| crystal | symmetry | functional | remark | energy of formation [eV per atom] | measured |
|---|---|---|---|---|---|
| CsTlSnCl5Br | Imm2 | DFT-LDA | - | -1.43 | - |
| WMnCoGa | I4/mmm | HSE06 hybrid DFT | - | 0.52 | - |
| Ta3NbAsN3 | Cm | r2SCAN+SOC | doubtful: it includes the strain energy of another functional's geometry | -0.84 | - |
| K2ScH5 | P4/mmm | BLYP | doubtful: it includes the strain energy of another functional's geometry | -0.32 | - |
| Th4N4BrF3 | I4mm | DFT (PBEsol) | - | -2.52 | - |
| ordered HfSe0.75S1.25 | P3m1 | mBEEF | doubtful: it includes the strain energy of another functional's geometry | -1.59 | - |
| Ag4Zn2InGa | Cmmm | PBEsol+D3 | doubtful: it includes the strain energy of another functional's geometry | -0.09 | - |
| Si3Ge2Sn | P3m1 | r2SCAN+SOC | - | 0.09 | - |
| V3Ag4 | P6/mmm | DFT (PBEsol) | - | 0.27 | - |
| Sc2Ti2SiGe | Imma | optB86b-vdW | - | -0.73 | - |
| TiVN | P4/mmm | RPA@r2SCAN | - | -1.08 | - |
| LiN3 (lithium azide) | R-3m | PET-OMat-S (machine-learned potential) | - | -0.23 | LiN3 (C2/m): formation enthalpy 10.79 kJ/mol (thermochemical measurement) |
| PbSi5C4Ge2 | P3m1 | DFT-LDA | doubtful: it includes the strain energy of another functional's geometry | 0.44 | - |
| MgPtAs | F-43m | N12 | - | -0.48 | - |
| Mo3As2P | R32 | PET-OMAD-S (machine-learned potential) | - | -0.43 | - |
| Pd3CuAu2In6 | R-3 | r2SCAN+D3(BJ)+SOC | - | -0.33 | - |